Q: What does MACE-MPA-0 (machine-learned potential) give for cubic CuRh2O4 (biaxial ε_∥ = +0.5%, (001) plane)?
A: The E_strain is 0.142 meV per atom and the mean biaxial stress (tension positive) is 0.405 GPa.

Task: estimate the PBEsol result for Co3ZnF8 [P2/m] (+1.5% uniaxial strain along [010]).
Answer: max. atomic spin moment m_s 2.629 Bohr magnetons

Q: What does rev-vdW-DF2 give for cubic BaMoO3 (biaxial ε_∥ = +1%, (110) plane)?
A: The cell volume per atom is 13.4 Å3/atom.

Experiment gives Li3P (P63/mmc) a volume of 14.63 Å³/atom (167 K, diffraction).
Q: What does PET-OMat-S (machine-learned potential) give for Na3As-type Li3P?
A: The cell volume per atom is 14.6 Å3/atom.

Q: What does PBEsol give for FeRu [P4/mmm, #123] (+1% uniaxial deformation along [100]) (remark: doubtful)?
A: The cell volume per atom is 11.8 Å3/atom.

Q: What does PBE+D3 give for ordered Sn1.5Ge0.5SiN4 [Pm, #6] (biaxial ε_∥ = -3.6%, (001) plane)?
A: The theoretical E_g^dir is 1.117 eV.

Q: What does PBEsol give for ordered Ta0.5Nb0.5 [Cmmm, #65] (strained +2.25% in shear between [010] and [001])?
A: The theoretical E_g is 0.00 eV.

Q: What does PET-OMat-S (machine-learned potential) give for Ag3CuIn8 [C222, #21] (remark: doubtful: it relaxed to a cell whose proportions differ from the given one's by over 8%)?
A: The formation energy is -0.02 eV atom⁻¹.

Q: What does PBE give for ordered InP0.5As0.5 [P3m1, #156] (remark: without LO-TO splitting)?
A: The maximum zone-center phonon frequency (no LO-TO splitting) is 308 1/cm.

Task: estimate the PBEsol result for LiCaP [P-62m, #189].
Answer: theoretical E_g^dir 1.276 eV

Task: estimate the r2SCAN result for Ca4Bi2PN [Amm2, #38] (keeping the Sr4Bi2PN lattice).
Answer: average nearest-neighbor distance 2.828 angstrom and average Ca-site bond length (first coordination sphere) 2.776 angstrom

Q: What does PBE+U give for Ba3CoRhO6 [C2/c, #15]?
A: The a is 9.567 angstrom, the cell parameter along the b axis is 10.14 angstrom, the lattice constant c is 7.043 angstrom and the conventional-cell β is 94.40 deg.

Q: What does PBEsol+D3(BJ) give for Zn2PCl [P3m1, #156] (biaxial ε_∥ = +2%, (0001) plane)?
A: The cell volume per atom is 21.1 Å3/atom.

Q: What does LDA give for Mo6BC3 [Amm2]?
A: The cell volume per atom is 10.7 Å3/atom.

Q: What does GFN1-xTB (tight binding) give for SnSi2Ge3 [Imm2, #44] ((001) biaxial strain, ε_∥ = +2.4%, ε_⊥ = 0)?
A: The lowest optical-branch frequency at the BZ center (negative for an imaginary mode) is 59.15 1/cm.

Q: What does PBE give for L12 ScAl3 [Pm-3m]?
A: The cell volume per atom is 17.3 Å3/atom.

Q: What does PBEsol give for ordered Sn0.5Si0.5C [P3m1, #156]?
A: The cell volume per atom is 13.1 Å3/atom.

Task: estimate the PET-OMAD-S (machine-learned potential) result for Ti3Mo3C2O4 [P-3m1, #164].
Answer: Voigt–Reuss–Hill shear modulus 100.1 GPa, E_VRH 265.8 GPa, elastic constant C11 361.5 GPa, elastic constant C12 163.7 GPa, elastic constant C13 217.8 GPa and elastic constant C33 413.2 GPa

Task: estimate the PBE result for a sheet of HfSn2S4Se2 (biaxially strained in plane by -1.2%).
Answer: E_strain 3.128 meV per atom and average in-plane stress (tensile positive) -1.011 N/m

Q: What does PBE give for B2AlP2Sb [P3m1, #156]?
A: The B_0 is 99 GPa.

Task: estimate the PBEsol result for rutile GeO2 [P42/mnm, #136] (under an applied pressure of 6 GPa).
Answer: orientationally averaged effective hole mass (harmonic average) 1.235 m0

Task: estimate the PBE+D3(BJ) result for VSnS3Se [P3m1, #156].
Answer: cell volume per atom 20.5 Å3/atom

Q: What does PBEsol give for ordered Sn0.5Ge0.5 [P63mc, #186]?
A: The cell volume per atom is 28.7 Å3/atom.

Task: estimate the GFN1-xTB (tight binding) result for ordered WS1.25Se0.75 [Pm, #6] (Pm configuration, 46% heteroatomic pairs).
Answer: theoretical E_g 1.57 eV

Q: What does LDA give for In2SbAs [P-4m2] (+3% biaxial strain in the (001) plane, other dimensions held)?
A: The E_strain is 17.96 meV per atom and the mean biaxial stress (tension positive) is 2.954 GPa.

Task: estimate the rev-vdW-DF2 result for W2MoSi6 [C2/m] (+1% biaxial strain in the (010) plane, other dimensions held).
Answer: mean density of states in a window of roughly ±0.2 eV centred on E_F 0.093 states/eV per atom

Q: What does PBE give for NaCl-type LaTe (remark: without LO-TO splitting)?
A: The maximum zone-center phonon frequency (no LO-TO splitting) is 146 1/cm.

Task: estimate the PBEsol result for InB6P2Sb5 [R3m, #160].
Answer: formation energy 0.25 eV atom⁻¹

In the lab, unstrained V2O3 (R-3c) shows an ordered moment of 1.2 μB (for V).
Q: What does PBEsol give for corundum V2O3 ((10-10) biaxial strain, ε_∥ = -3%, ε_⊥ = 0)?
A: The mean density of states in a window of roughly ±0.2 eV centred on E_F is 0.385 states/eV per atom, the near-E_F spin polarization is 17.69 %, the max. atomic spin moment m_s is 0.955 Bohr magnetons and the mean biaxial stress (tension positive) is -20.29 GPa.

Q: What does r2SCAN give for Ti2CoCu [P4/mmm, #123]?
A: The total magnetic moment per atom is 0.01 Bohr magnetons per atom.

Task: estimate the r2SCAN result for NiCuAl [F-43m].
Answer: cell volume per atom 14.0 Å3/atom

Q: What does HSE06 give for RbNbO3 [Amm2, #38] (keeping the KNbO3 lattice)?
A: The theoretical E_g is 3.37 eV.